Computed values

CuZn5Ga4 (R-3m, no. 166) / DFT-PBEsol (remark: without LO-TO splitting) / highest zone-center phonon: 221 cm-1
RbNbS3 (Amm2, no. 38) / PET-OMAD-S (machine-learned potential) (remark: without LO-TO splitting) / highest zone-center phonon: 406 cm-1
CS2 (P42/mnm, no. 136), +1.5% biaxial strain in the (001) plane / vdW-DF (remark: without LO-TO splitting) / highest zone-center phonon: 1484 cm-1 [lab value: unstrained CS2 (Cmce): highest zone-centre phonon = 1530 cm⁻¹ (ATR infrared)]
Fe14CoPb (Cmmm) / PET-OMat-S (machine-learned potential) (remark: without LO-TO splitting) / highest zone-center phonon: 343 cm-1